Q: What does DFT (LDA) give for SrTiF6 (space group R-3m) (on the lattice of SrCrF6)?
A: The compression modulus is 115 GPa.

Task: estimate the HLE17 result for CuAgCdSiSe2Te2 (space group Ama2).
Answer: average electron effective mass 0.14 m₀

Task: estimate the SevenNet-0 (machine-learned potential) result for MgAl2ZrO6 (space group #164).
Answer: lowest q = 0 optical phonon frequency ν_opt (minus sign if imaginary) 123.4 cm-1

Task: estimate the DFT-PBEsol result for a two-dimensional structure of YTeCl (remark: doubtful).
Answer: ionization potential 5.9 eV

Task: estimate the SevenNet-l3i5 (machine-learned potential) result for Pd2CuSn (space group #123) (at 4 GPa) (remark: without LO-TO splitting).
Answer: top zone-centre optical mode 193 cm-1

Q: What does PET-OMat-S (machine-learned potential) give for RuCo (space group #51)?
A: The G_H is 126.0 GPa, the VRH Young's modulus is 319.4 GPa, the ν_H is 0.268, the polycrystalline longitudinal elastic wave velocity v_l is 6.020 km s⁻¹, the transverse elastic wave velocity in the polycrystal is 3.389 km s⁻¹ and the Debye temperature (elastic) is 488.8 K.

Q: What does DD-r2SCANH give for Mg2SnSiN4 (space group #121) (at 1.5 GPa)?
A: The theoretical lowest direct band-gap energy E_dir is 3.885 eV.

Task: estimate the DFT-r2SCAN result for MoCo (space group Pm-3m) (remark: not the ground state).
Answer: elastic stiffness c44 140.1 GPa, largest local magnetic moment (spin contribution) 1.795 μB and ν_H 0.405

Task: estimate the PBEsol+D3(BJ) result for Li2BaSiO4 (space group #121).
Answer: average volume per atom 12 Å3/atom
Experimentally, Li2BaSiO4 (P63cm) has a volume of 12.55 Å³/atom (298 K, diffraction).

Q: What does PET-OMat-S (machine-learned potential) give for BaNi2Ga (space group #194)?
A: The lowest q = 0 optical phonon frequency ν_opt (minus sign if imaginary) is 30.58 cm-1.

Task: estimate the HSEsol result for VNi3Se4 (space group P-42m) (+1% biaxial strain in the (001) plane).
Answer: theoretical electronic band gap 0.0 eV

Q: What does DFT (LDA) give for SnHf2S5Te (space group #156)?
A: The electronic DOS in a window of about ±0.2 eV centered on the Fermi energy is 0.333 states/eV per atom.

Task: estimate the DFT-HSE06 result for Mg3Hg2S4Se (space group #119).
Answer: average volume per atom 25 Å3/atom

Task: estimate the DFT-HSE06 result for Mg4Pd3Zn (space group #166).
Answer: electronic DOS in a window of about ±0.2 eV centered on the Fermi energy 0.287 states/eV per atom, G_H 32.63 GPa, VRH Young's modulus 86.66 GPa, elastic stiffness c11 146.0 GPa, elastic stiffness c12 61.01 GPa and elastic stiffness c13 45.23 GPa

Task: estimate the r2SCAN+D3(BJ) result for β-O (space group #166).
Answer: average volume per atom 18 Å3/atom

Q: What does GW (G0W0 from r2SCAN) give for KPF6 (space group R-3) (+3.6% shear strain between [0001] and [11-20]) (remark: doubtful: the cell may not be fully relaxed)?
A: The theoretical electronic band gap is 12.7 eV.

Task: estimate the TM result for CaMnRuGe2 (space group #119) (spins up-up-down).
Answer: electronic DOS in a window of about ±0.4 eV centered on the Fermi energy 0.601 states/eV per atom, spin polarisation in the vicinity of the Fermi level -4.36 %, largest local magnetic moment (spin contribution) 2.806 μB and energy relative to the ferromagnetically initialized state 136.0 meV per Mn atom

Q: What does PET-MAD-S 1.6+D3(BJ) (machine-learned potential) give for ordered Mg0.5Zn0.5Se (space group #187) (+2% uniaxial strain along [0001])?
A: The lowest q = 0 optical phonon frequency ν_opt (minus sign if imaginary) is -116.4 cm-1.

Task: estimate the DFT-r2SCAN result for CaB2O4 (space group Cccm).
Answer: median optical excitation energy 14.13 eV

Task: estimate the HSE06+D3 result for C9H4ClN3S2 (space group P21/c).
Answer: average volume per atom 13 Å3/atom

Task: estimate the optPBE-vdW result for C12H12Cl12 (space group #2) (remark: doubtful).
Answer: average electron effective mass 2.75 m₀

Task: estimate the SevenNet-0 (machine-learned potential) result for ScTaO4 (space group #65) (-1% uniaxial strain along [010]).
Answer: average volume per atom 12 Å3/atom

Task: estimate the RPA@PBEsol result for Heusler Co2MnGa (space group Fm-3m) (remark: doubtful: it includes the strain energy of another functional's geometry).
Answer: ΔH_f -0.2 eV per atom
In the lab, it shows a formation enthalpy of -120 kJ/mol (powder, 298 K, high-temperature direct synthesis calorimetry).

Task: estimate the PET-MAD-S 1.6+D3(BJ) (machine-learned potential) result for KIBr2 (space group #194) (remark: doubtful: it relaxed to a cell whose proportions differ from the given one's by over 8%).
Answer: G_H 1.01 GPa, VRH Young's modulus 2.92 GPa, elastic stiffness c11 9.04 GPa, elastic stiffness c12 8.01 GPa, elastic stiffness c13 12.51 GPa and elastic stiffness c33 31.65 GPa

Q: What does HSE12 give for Sc8Si (space group #139) (remark: doubtful: it relaxed to a cell whose proportions differ from the given one's by over 8%)?
A: The average volume per atom is 23 Å3/atom.

Q: What does DFT-r2SCAN give for Hf4Fe3Pt (space group #123)?
A: The ΔH_f is -0.3 eV per atom.

Q: What does DFT-r2SCAN give for WAl2 (space group #181) (at 2 GPa)?
A: The ΔV/V_0 is -1.140 %.

Task: estimate the r2SCAN+D3(BJ) result for In (space group #225).
Answer: electronic DOS in a window of about ±0.2 eV centered on the Fermi energy 0.410 states/eV per atom, average band velocity magnitude at E_F 15.83 10⁵ m/s and relative total energy (I4/mmm phase taken as zero) 2.49 meV/atom

Q: What does PET-MAD-S 1.6 (machine-learned potential) give for Sr6AlInO2 (space group #225) (-0.75% biaxial strain in the (001) plane)?
A: The average volume per atom is 28 Å3/atom.

Task: estimate the DFT-r2SCAN result for KHBr2 (space group #140).
Answer: average volume per atom 28 Å3/atom

Task: estimate the r2SCAN+rVV10 result for TiCu3 (space group #221).
Answer: net magnetization 0.4 μB/atom

Task: estimate the DFT-HSE06 result for NiZn2Al (space group P63/mmc) (on the lattice of PtZn2Al).
Answer: theoretical electronic band gap 0.0 eV